First-principles data

Compound	Space group	System	Method	Remark	Result	experiment
VTa₂MoSi₈	P4/mmm	-	PET-OMat-S (machine-learned potential)	-	frequency of the lowest Γ-point optical mode (negative values denote imaginary frequencies) 84.41 1/cm	-
Pb₃Si₃N₈	P6̄	-	GGA-PBEsol	doubtful: the gap is so narrow that the bands may be crossed or inverted	calculated minimum direct energy gap 0.158 eV	-
Ge₂BiGaTe₅	P3m1	+3% uniaxial strain along [1-100], other dimensions held	rev-vdW-DF2	doubtful: the cells may differ in a second way, such as a distortion that only some of them made, so their differences needn't come from the stated change	mean density of states in a window of roughly ±0.2 eV centred on EF 0.392 states/eV per atom; strain energy Es 3.670 meV/atom	-
ZrHfO₄	P4̄m2	-	PW91	-	mean atomic volume 11.4 Å³/atom	-
CuZnO₂	P3m1	-	RPBE	-	frequency of the lowest Γ-point optical mode (negative values denote imaginary frequencies) 81.37 1/cm	-
MgTi2O4	Fd-3m	-1% biaxial strain in the (001) plane	MACE-MPA-0 (machine-learned potential)	-	strain energy Es 1.427 meV/atom; mean in-plane stress σ∥ (positive = tensile) -2.064 GPa	-
AuTe₂I	Pmma	+2.4% biaxial strain in the (001) plane	PET-OMat-S (machine-learned potential)	-	mean atomic volume 33.1 Å³/atom	unstrained AuTe2I (Pmma): volume 30.24 Å³/atom (diffraction)
Ni₂InSb	Pmma	+2% uniaxial strain along [001]	PET-OMat-S (machine-learned potential)	-	strain energy Es 1.510 meV/atom; stress along the uniaxial loading direction (positive for tension) 1.404 GPa	-
CsHgSb	P6₃/mmc	-	PBE+D3(BJ)	-	ΔHf -0.44 eV per atom	-
CuNi₃In₂	P6̄m2	+1% biaxial strain in the (0001) plane	SevenNet-l3i5 (machine-learned potential)	-	mean atomic volume 16.2 Å³/atom	-
RbKDy₂S₄	C2/m	-	GGA-PBE	-	mean atomic volume 27.1 Å³/atom	-
Cu₂InGaO₄	C2/m	-1% uniaxial strain along [001]	DFT-LDA	-	calculated energy band gap 0.55 eV	-